Computed values

Within AM05, tetragonal YLi₂B₂C (space group I4/mmm) is found to have an E_form of -0.13 eV atom⁻¹. BaScGeH (space group P-6m2) was studied in GGA-PBE, where its E_form equals -0.55 eV atom⁻¹. Within rev-vdW-DF2, monoclinic SnSSe (space group C2/m) is found to have an E_form of -0.38 eV atom⁻¹. Within PET-OMAD-S (machine-learned potential), In3BP2As2 (space group Pmm2) is found to have an E_form of -0.01 eV atom⁻¹. monoclinic CdV₃PbO₉ (space group Cc) was studied in PBE+U, where its E_form equals -2.15 eV atom⁻¹. In4NP2Sb (space group P-4m2) was studied in PET-OMAD-S (machine-learned potential), where its E_form equals 0.01 eV atom⁻¹. rhombohedral Ni₃Ga₂VO₈ (space group R3̄m) was studied in PBE+U, where its E_form equals -1.90 eV atom⁻¹. Measurements on SrZrO3 (orthorhombic perovskite, Pnma) find a formation enthalpy of -1768 kJ/mol, or -3.664 eV/atom (powder, 298.15 K, emf third-law analysis combined with binary oxide data). Within MACE-MPA-0+D3(BJ) (machine-learned potential), cubic perovskite SrZrO₃ is found to have an E_form of -3.43 eV atom⁻¹. A sheet of InBiSTe2 was studied in PET-OMat-S (machine-learned potential), where its E_form equals -0.25 eV atom⁻¹. Within SCAN, monoclinic HfPtNi₂Si₄ (space group Pm) (remark: doubtful: it includes the strain energy of another functional's geometry) is found to have an E_form of -0.54 eV atom⁻¹. When HgTe (F-43m) is measured, the formation enthalpy is -33.89 kJ/mol. zinc blende HgTe was studied in MACE-MPA-0 (machine-learned potential), where its E_form equals -0.19 eV atom⁻¹. tetragonal Sr₂ZrNbO₆ (space group P4/mmm) was studied in MACE-MPA-0 (machine-learned potential), where its E_form equals -3.11 eV atom⁻¹. Experiment gives Ta2O5 (phase not stated) a formation enthalpy of -2100 kJ/mol (298 K). Ta2O5 (space group Pmm2) was studied in revPBE (remark: doubtful: it includes the strain energy of another functional's geometry), where its E_form equals -2.61 eV atom⁻¹. orthorhombic ZrNbSi₄ (space group F222) was studied in GGA-PBEsol, where its E_form equals -0.66 eV atom⁻¹. Experimentally, BiTeCl (P63mc) has a formation enthalpy of -165 kJ/mol (give or take 0.023, at 298 K, from vapour pressures). Within r²SCAN+rVV10, BiTeCl (space group P63mc) (remark: doubtful: it includes the strain energy of another functional's geometry) is found to have an E_form of -0.71 eV atom⁻¹. tetragonal ordered PbS₀.₅Se₀.₅ (space group P4/nmm) (initial symmetry P4/nmm) was studied in WC (remark: doubtful: it includes the strain energy of another functional's geometry), where its E_form equals -0.53 eV atom⁻¹. Within LAK, orthorhombic ordered GeZr₀.₅Ti₀.₅O₃ (space group Pmm2) (remark: doubtful: it includes the strain energy of another functional's geometry) is found to have an E_form of -2.42 eV atom⁻¹. Within GGA-PBE, tetragonal TaCrC₂ (space group P4/mmm) is found to have an E_form of -0.22 eV atom⁻¹. Within GGA-PBE, rhombohedral ordered Hf₀.₂₅Zr₀.₇₅O₂ (space group R3̄m) is found to have an E_form of -3.41 eV atom⁻¹. Within PBE+U, orthorhombic Li₄V₃Mn₃O₁₂ (space group F222) is found to have an E_form of -2.27 eV atom⁻¹. Within GGA-PBEsol, tetragonal CPb₉ (space group I4̄) is found to have an E_form of 0.43 eV atom⁻¹. Within PET-OMAD-S (machine-learned potential), Ti2CdSi (space group Imma) is found to have an E_form of -0.32 eV atom⁻¹. Within SCAN, orthorhombic Li₂SrTaNbS₇ (space group Cmmm) (remark: doubtful: it includes the strain energy of another functional's geometry) is found to have an E_form of -1.29 eV atom⁻¹. Fe9Pt2Co (space group P4/mmm) was studied in r2SCAN meta-GGA (remark: doubtful: it includes the strain energy of another functional's geometry), where its E_form equals -0.17 eV atom⁻¹.